K3HCl2 (P-3m1)
functional: GGA-PBEsol
volume: 27.9 Å³ per atom

Y2HfGa5 (I4mm)
functional: LDA
volume: 18.7 Å³ per atom

ordered AlP$_{0.8}$Sb$_{0.2}$ (R3m)
functional: GFN1-xTB (tight binding)
volume: 22.0 Å³ per atom

Tl$_{2}$PdF$_{3}$Br (Amm2)
functional: AM05
volume: 22.8 Å³ per atom

V$_{5}$Ru (Cmmm), +0.75% biaxial strain in the (100) plane
functional: SG4
volume: 13.0 Å³ per atom

TiGeTe (P4/nmm)
functional: HSE
volume: 19.0 Å³ per atom

SrCaLa4C2Sn2 (I4/mmm)
functional: HSE
volume: 28.2 Å³ per atom

Al$_{5}$P$_{3}$Se$_{3}$ (Pmm2)
functional: MACE-MPA-0 (machine-learned potential)
volume: 22.8 Å³ per atom

Rb2ScInI4Br2 (P-1)
functional: LDA
volume: 37.9 Å³ per atom

Ge
functional: PET-MAD-S 1.6 (machine-learned potential)
volume: 23.0 Å³ per atom
measured: volume = 22.64 Å³/atom (298 K, diffraction)

WAlS$_{4}$ (Cmmm)
functional: optPBE-vdW
volume: 19.5 Å³ per atom

SrAgLiSi$_{2}$ (I$\bar{4}$m2)
functional: GGA-PBEsol
volume: 19.4 Å³ per atom

Zn$_{4}$S$_{2}$SeTe (P4mm)
functional: r²SCAN
volume: 20.0 Å³ per atom

ordered Hf$_{0.5}$Zr$_{0.5}$Cl$_{2}$ (Pm)
functional: BEEF-vdW
volume: 22.5 Å³ per atom

ZnSe (P4$_{2}$/mnm)
functional: r2SCAN0
volume: 23.8 Å³ per atom
measured: ZnSe (F-43m): volume = 22.55 Å³/atom (diffraction)

Mn$_{2}$CoGe (F$\bar{4}$3m), -1.5% uniaxial strain along [001]
functional: GGA-PBEsol
volume: 11.2 Å³ per atom

HfZr$_{2}$S$_{6}$ (P$\bar{3}$1m)
functional: r2SCAN+D3(BJ)
volume: 22.6 Å³ per atom

Y2NiPtC (P4/mmm)
functional: MACE-MPA-0 (machine-learned potential)
volume: 17.9 Å³ per atom

TaSi$_{2}$C$_{3}$ (P3m1), -1% uniaxial strain along [0001]
functional: AM05
volume: 11.6 Å³ per atom

Hf$_{4}$PtPd (P4/mmm), +1.2% uniaxial strain along [001]
functional: r2SCAN+SOC
volume: 19.3 Å³ per atom

Sr$_{4}$O$_{3}$ (P$\bar{4}$3m)
functional: PET-OMat-S+D3(BJ) (machine-learned potential)
volume: 26.1 Å³ per atom

TeAsCl (P6$_{3}$mc)
functional: rVV10
volume: 27.6 Å³ per atom

Na$_{2}$PtIBr$_{5}$ (P1)
functional: HSE06+D3(BJ)
volume: 27.6 Å³ per atom

GaB$_{2}$P$_{2}$Sb (P3m1)
functional: BEEF-vdW
volume: 17.1 Å³ per atom

In$_{2}$Al$_{2}$P$_{3}$As (R3m)
functional: GGA-PBEsol
volume: 23.4 Å³ per atom

ordered Ba$_{0.75}$Ca$_{0.25}$Se (Cmmm)
functional: mBEEF
volume: 34.6 Å³ per atom

Bi$_{2}$O$_{2}$Se (I4/mmm), -1.5% biaxial strain in the (110) plane
functional: SCAN+rVV10
volume: 18.0 Å³ per atom
measured: unstrained Bi2O2Se (I4/mmm): volume = 18.49 Å³/atom (diffraction)

Ca$_{3}$AsFBr$_{2}$ (P4/mmm)
functional: TM
volume: 27.0 Å³ per atom

Cd4SeS3 (P-43m)
functional: GGA-PBEsol
volume: 25.6 Å³ per atom

MnCd$_{3}$Se$_{4}$ (P$\bar{4}$2m)
functional: MACE-MPA-0 (machine-learned potential)
volume: 29.1 Å³ per atom

Ca$_{2}$CrMoO$_{8}$ (I$\bar{4}$m2)
functional: PET-OMAD-S (machine-learned potential)
volume: 14.1 Å³ per atom

Pd$_{2}$AuIn (P4/mmm)
functional: r2SCAN-L
volume: 17.1 Å³ per atom